DFT results

optB88-vdW predicts that WZrSe4 (R3m) (SL with (m, n) = (1, 1)) has a DOS within ~0.4 eV of E_F of 0.295 states/eV per atom, a Hill shear modulus of 21.51 GPa, an E_Hill of 55.26 GPa, a c11 of 132.5 GPa, a c12 of 54.07 GPa and a c13 of 11.09 GPa. In the lab, Al (A1 (fcc), Fm-3m) shows a shear modulus of 27.2 GPa (polycrystal). In the lab, Al (Fm-3m) shows a Young's modulus of 70 GPa (bulk). HSE06 gives hcp Al a DOS within ~0.4 eV of E_F of 0.377 states/eV per atom, a Hill shear modulus of 19.93 GPa, an E_Hill of 55.14 GPa, a c11 of 113.9 GPa, a c12 of 58.41 GPa and a c13 of 62.09 GPa. PBEsol predicts that ZrCo2SiGe (Cmme) (SL with (m, n) = (2, 2)) has a DOS within ~0.4 eV of E_F of 0.647 states/eV per atom. PBEsol predicts that Ti2CdSi (R-3m) has a DOS within ~0.4 eV of E_F of 0.750 states/eV per atom. r2SCAN-L gives Mo2CrTiC2N2 (P3m1) (SL with (m, n) = (1, 1)) a DOS within ~0.4 eV of E_F of 0.375 states/eV per atom, a spin polarization ratio near the Fermi energy of -7.21 % and a largest on-site spin moment of 0.515 μ_B. WC predicts that V2Ta2GeSi (P4mm) has a DOS within ~0.4 eV of E_F of 0.574 states/eV per atom. HSE06 predicts that Al4CuNiCo2 (Pmm2) has a DOS within ~0.4 eV of E_F of 0.203 states/eV per atom. vdW-DF3-opt1 predicts that PtAuAg2 (R-3m) (1 + 1 superlattice) has a DOS within ~0.4 eV of E_F of 0.336 states/eV per atom. HSE06 predicts that Zr6CdIn (Pm-3) (1 + 1 superlattice) (remark: doubtful: the average over energy may be far from the value at the Fermi level itself, and can even change the other way) has a DOS within ~0.4 eV of E_F of 0.626 states/eV per atom. PBEsol gives Ni3Pd (P6_3/mmc) a DOS within ~0.4 eV of E_F of 1.640 states/eV per atom, a spin polarization ratio near the Fermi energy of -67.22 % and a largest on-site spin moment of 0.685 μ_B. BEEF-vdW gives CoHf2Sb (P2_1/m) a DOS within ~0.4 eV of E_F of 0.709 states/eV per atom. LAK gives TaSi2 (Pnma) a DOS within ~0.4 eV of E_F of 0.343 states/eV per atom. r2SCAN+rVV10 gives Pd2B (I4/mcm) a DOS within ~0.4 eV of E_F of 0.363 states/eV per atom. BEEF-vdW predicts that Ga6Ba2SiGe (Amm2) (SL with (m, n) = (1, 1)) (remark: doubtful) has a DOS within ~0.4 eV of E_F of 0.266 states/eV per atom. Experiment gives MnCoGe (P63/mmc) an ordered moment of 2.4 μB (hexagonal Ni2In-type, for Mn, NMR). PBEsol gives MnCoGe (P63/mmc) a DOS within ~0.4 eV of E_F of 0.791 states/eV per atom, a spin polarization ratio near the Fermi energy of -11.56 %, a largest on-site spin moment of 2.494 μ_B, a magnetocrystalline anisotropy constant K (K > 0 for an easy axis) of -0.313 MJ/m³ and an orbital magnetic moment of the most magnetic element of 0.014 μ_B. rSCAN predicts that GaInNAs (P3m1) has a DOS within ~0.4 eV of E_F of 0.079 states/eV per atom. revTPSS gives GaInZn2P2O2 (Pm) (SL with (m, n) = (1, 1)) a DOS within ~0.4 eV of E_F of 0.101 states/eV per atom. LDA predicts that VSe2 (P-3m1) (remark: not the ground state; doubtful) has a DOS within ~0.4 eV of E_F of 0.680 states/eV per atom. r2SCAN gives Co2IrMo (Amm2) a DOS within ~0.4 eV of E_F of 0.654 states/eV per atom, a spin polarization ratio near the Fermi energy of -3.30 % and a largest on-site spin moment of 1.319 μ_B. r2SCAN gives CuNiLaNaAs2 (P-6m2) (SL with (m, n) = (2, 2)) a DOS within ~0.4 eV of E_F of 0.500 states/eV per atom, a Hill shear modulus of 35.44 GPa, an E_Hill of 87.70 GPa, a c11 of 154.9 GPa, a c12 of 64.28 GPa and a c13 of 23.94 GPa. HSE06 predicts that zeta-Ta4C3 has a DOS within ~0.4 eV of E_F of 0.198 states/eV per atom. r2SCAN+rVV10 predicts that IrAgBa2S4 (Amm2) (SL with (m, n) = (2, 2)) has a DOS within ~0.4 eV of E_F of 0.407 states/eV per atom. TASK gives TiHfTe3 (P2_1/m) a DOS within ~0.4 eV of E_F of 0.554 states/eV per atom. r2SCAN+rVV10 predicts that CrMoP2 (P-3m1) (3 + 3 superlattice) has a DOS within ~0.4 eV of E_F of 0.509 states/eV per atom.